{"compound": "orthorhombic Y₁₁Ag₄In₉(010)", "space_group": "Cmmm", "method": "r²SCAN", "specific surface energy [J/m^2]": 1.24}
{"compound": "orthorhombic ThNbC₂", "space_group": "Pnma", "method": "PBEsol with the coupling to phonons", "electronic specific heat coefficient γ [mJ/(mol K²)]": 4.20}
{"compound": "monoclinic Ba₆BiP₃", "space_group": "P2₁/m", "method": "r²SCAN+rVV10", "incompressibility [GPa]": 29}
{"compound": "cubic ScZr₃N", "space_group": "Pm-3m", "system": "wavelength: 633, thickness: 10", "method": "GGA-PBEsol", "lowest plasma energy E_p over electric-field directions [eV]": 3.73, "median-to-maximum ratio of the plasma frequencies along the three principal axes": 1, "reflectance at 633 nm [%]": 53, "quasi-static Q_LSPR (−ε_1/ε_2) at 633 nm": 0.19, "CIE L*": 74, "a* value": 4}
{"compound": "monoclinic Bi(TeO₃)I", "space_group": "P2₁/c", "method": "G0W0 with spin-orbit coupling", "computed band gap E_g [eV]": 3.52}
{"compound": "cubic ordered Cd₀.₂₅Zn₀.₇₅Se(100)", "space_group": "P-43m", "method": "r²SCAN", "specific surface energy [J/m^2]": 0.52}
{"compound": "alpha-lanthanum sesquisulfide", "method": "r²SCAN", "formation energy [eV per atom]": -2.52, "experiment": "formation enthalpy -1184.1 kJ/mol, or -2.4545 eV/atom (rhomb, 298 K)"}
{"compound": "monoclinic LaCrPO₆", "space_group": "Cc", "system": "temperature: 300, mass of: P, mass: 121.8", "method": "Boltzmann equation in r²SCAN+U, with P's mass set to 121.8", "remark": "without scattering by spins", "orientation-averaged phonon thermal conductivity at 300 K from the Boltzmann transport equation using r²SCAN+U and a modified mass for one element [W/m-K]": 3.68, "lattice thermal conductivity along the most conductive direction at 300 K from the Boltzmann transport equation (r2SCAN+U, atomic mass of one element changed) [W/m-K]": 4.22, "smallest principal value of the lattice thermal conductivity tensor at 300 K from the Boltzmann transport equation with r²SCAN+U and a modified mass for one element [W/m-K]": 2.92, "lattice thermal conductivity anisotropy ratio κ_max/κ_min at 300 K (BTE, r2SCAN+U, one element's mass changed)": 1.44, "mean lattice thermal conductivity κ_l at 300 K with all elements monoisotopic and one assigned a different mass (Boltzmann transport, r2SCAN with a Hubbard U) [W/m-K]": 3.68, "κ_L along a at 300 K (r2SCAN+U BTE, one element's mass changed) [W/m-K]": 4.22}
{"compound": "trigonal Mg₂VO₃", "space_group": "P-3m1", "method": "r²SCAN+U, with HSE06's ε∞", "static dielectric constant": 9.4}
{"compound": "BaLa2PdO5", "space_group": "P4/mbm", "method": "r²SCAN", "calculated density [g cm⁻³]": 7.10, "ΔE vs. competing phases [meV/atom]": -30, "cohesive energy per atom [eV per atom]": 6.02}
{"compound": "chalcopyrite zinc silicon arsenide", "space_group": "I-42d", "method": "Boltzmann equation in r²SCAN", "fraction of the phonon thermal conductivity carried by interband tunneling at 300 K (r2SCAN BTE) [%]": 0.71, "ratio of κ_L in the most conductive direction to that in the least conductive at 300 K (Boltzmann transport, r²SCAN)": 1.08, "minimum over directions of the lattice thermal conductivity κ_l at 300 K from r2SCAN Boltzmann transport [W/m-K]": 20.80, "⟨Γ/ω⟩ (phonon BTE, r2SCAN, 300 K) [%]": 0.46, "average κ_L at 300 K (BTE, r2SCAN) [W/m-K]": 21.98, "experiment": "thermal conductivity 14 W/(m K) (300 K)"}
{"compound": "Sc6Co2In", "space_group": "Immm", "method": "r²SCAN", "computed band gap E_g [eV]": 0.00}
{"compound": "hexagonal Sr₃AsP₂", "space_group": "P-62m", "method": "perturbation theory (r²SCAN)", "ε_∞ (AMSET input)": 6.8}
{"compound": "hexagonal LuTa₇O₁₉", "space_group": "P-6c2", "method": "r²SCANh", "computed min. direct gap [eV]": 4.70, "computed band gap in the presence of spin-orbit coupling [eV]": 4.48, "calculated density [g cm⁻³]": 8.81, "ΔE vs. competing phases [meV/atom]": 2}
{"compound": "orthorhombic In₃AsS₂", "space_group": "Immm", "method": "r²SCAN+rVV10", "calculated density [g cm⁻³]": 6.05, "ΔE vs. competing phases [meV/atom]": 80, "cohesive energy per atom [eV per atom]": 3.37, "density of states at the Fermi energy [per eV per atom]": 0.25}
{"compound": "rhombohedral Na₁₂LiIn₆", "space_group": "R-3", "method": "r²SCAN+rVV10", "median-to-maximum ratio of the plasma frequencies along the three principal axes": 0.89, "fraction of incident solar radiation absorbed by a flat surface [%]": 37, "daylight transmittance at a film thickness of 10 nm [%]": 30, "quasi-static Q_LSPR (−ε_1/ε_2) at 1064 nm": 0.11, "reflectance at 1064 nm [%]": 62, "difference in %R between polarizations (λ = 1064 nm) [points]": 3}
{"compound": "monoclinic CdZn₂Te₃", "space_group": "Cc", "method": "r²SCAN+rVV10", "a-axis lattice thermal conductivity at 300 K (r2SCAN, phonon BTE) [W/m-K]": 6.18, "lattice thermal conductivity along the b axis at 300 K (BTE, r2SCAN) [W/m-K]": 5.47, "r2SCAN BTE lattice thermal conductivity along c at 300 K [W/m-K]": 5.96, "Λ at κ_cum/κ_L = 0.5 (r2SCAN phonon BTE, 300 K) [nm]": 184.1, "isotopically pure average lattice thermal conductivity at 300 K (r2SCAN, BTE) [W/m-K]": 5.97, "relative weight of four-phonon processes in the scattering of heat-conducting phonons at 300 K (r2SCAN Boltzmann transport) [%]": 17.7}
{"compound": "hexagonal YPtIn(10-11)", "space_group": "P-62m", "method": "r²SCAN", "specific surface energy [J/m^2]": 1.28}
{"compound": "trigonal AgScSe₂", "space_group": "P-3m1", "method": "r²SCANh", "remark": "without LO-TO splitting", "ω_max(Γ) [1/cm]": 274}
{"compound": "GaOsO4", "space_group": "P21/c", "method": "r²SCAN", "calculated density [g cm⁻³]": 8.55, "ΔE vs. competing phases [meV/atom]": 4, "cohesive energy per atom [eV per atom]": 5.18}
{"compound": "trigonal NaGeSbTe₃", "space_group": "P3m1", "method": "r²SCAN", "r2SCAN electron-phonon coupling constant λ at a doping of 0.1 holes per atom": 0.65, "logarithmic average phonon frequency ω_log at 0.1 holes per atom in r2SCAN [meV]": 7.2, "r2SCAN-based critical temperature for superconductivity in anisotropic theory under p-type doping of 0.1 holes per atom [K]": 2.4, "superconducting critical temperature T_c at a hole concentration of 0.1 per atom in r2SCAN [K]": 2.3}
{"compound": "monoclinic Ag₅InSn", "space_group": "P2₁/m", "method": "r²SCAN", "phonon-limited resistivity at 300 K along the most conductive direction (r2SCAN) [μΩ cm]": 8.35, "ratio of the largest to the smallest principal resistivity calculated with r2SCAN": 1.57, "r2SCAN electron-phonon resistivity at 77 K in the Ziman approximation [μΩ cm]": 2.35, "r2SCAN phonon-limited TCR at 300 K [% per K]": 0.342, "Drude momentum relaxation time at T = 300 K calculated with r²SCAN [fs]": 11.4, "ħω_p (r²SCAN) [eV]": 6.28}
{"compound": "orthorhombic Rh₅Ge₃", "space_group": "Pbam", "method": "r²SCAN", "net magnetic moment μ [μB per atom]": 0.00}
{"compound": "cubic AgMn₄Se₈(311)", "space_group": "F-43m", "method": "r²SCAN", "specific surface energy [J/m^2]": 0.36}